Simulation summary

According to MACE-MPA-0 (machine-learned potential), K2PbMo2O8 in R-3m (remark: without LO-TO splitting) has a highest optical phonon frequency at Γ of 895 cm⁻¹.
At the LDA level, NaHCl₂ in Pnnm, #58 (uniaxial ε_[010] = +4.5%, ε_⊥ = 0) shows a computed smallest valence-to-conduction band gap at the same k-point of 5.054 eV.
According to SevenNet-0 (machine-learned potential), NbNiMo4 in Cmmm has a formation energy of -0.07 eV atom⁻¹.
According to r2SCAN, CoNi₅ in P6̄2m, #189 (ε_biax = -2% in the (0001) plane) has a total magnetic moment per atom of 0.89 Bohr magnetons per atom.
At the MS-PBEl level, CrRu₂Rh₆ in C2/m, #12 (ε_biax = -1.2% in the (001) plane) shows a mean density of states in a window of roughly ±0.2 eV centred on E_F of 1.033 states/eV per atom.
At the r²SCAN+rVV10 level, SnTe in Pnma (+5.4% shear strain between [010] and [001]) shows a mean nearest-neighbour distance of 2.954 Å, a shortest Sn–neighbor distance in the first coordination shell of 2.954 Å and a longest Sn–neighbour distance in the first coordination sphere of 2.989 Å.
According to LDA, Sc4Rh8Zn2InGa in I4/mmm has a mean density of states in a window of roughly ±0.4 eV centred on E_F of 0.343 states/eV per atom.
In experiments on unstrained NbS3 (P-1), the band gap is 1.0 eV (photoconduction edge). According to GFN1-xTB (tight binding), NbS₃-I in P1̄, #2 ((001) biaxial strain, ε_∥ = +1.6%, ε_⊥ = 0) has a computed electronic band gap of 0.48 eV.